First-principles data

hexagonal WNbC2 (P-6m2) was studied in PBE, where its density of states within about 0.2 eV of the Fermi level equals 0.433 states/eV per atom.
hexagonal BaLiSb (P6_3/mmc) was studied in PET-OMAD-S (machine-learned potential), where its formation energy equals -0.95 eV per atom.
cubic rhenium trioxide (Pm-3m) was studied in PBEsol, where its volume equals 13.1 Å³ per atom. Experimentally, it has a volume of 13.02 Å³/atom (diffraction).
cubic Al4SbP3 (P-43m) was studied in PBEsol, where its volume equals 22.4 Å³ per atom.
Within PBEsol, cubic K3RbCl4 (Pm-3m) is found to have a bulk modulus of 18 GPa. When K0.75Rb0.25Cl (alloy, rock salt, Fm-3m) is measured, the bulk modulus is 17.32 GPa (300 K, adiabatic, from single-crystal constants, resonance).
TiSiO4 (I-4m2) (+2.4% uniaxial strain along [110], other dimensions held) was studied in PET-OMat-S (machine-learned potential), where its energy relative to the unstrained cell equals 5.639 meV/atom and its uniaxial stress, positive in tension equals 7.167 GPa.
tetragonal Al2InN3 (I-4m2) ((001) plane strained biaxially by -1.5%) was studied in optB88-vdW, where its volume equals 12.0 Å³ per atom.
trigonal GeSi3 (P3m1) was studied in PBEsol, where its elastic Debye temperature equals 519.4 K.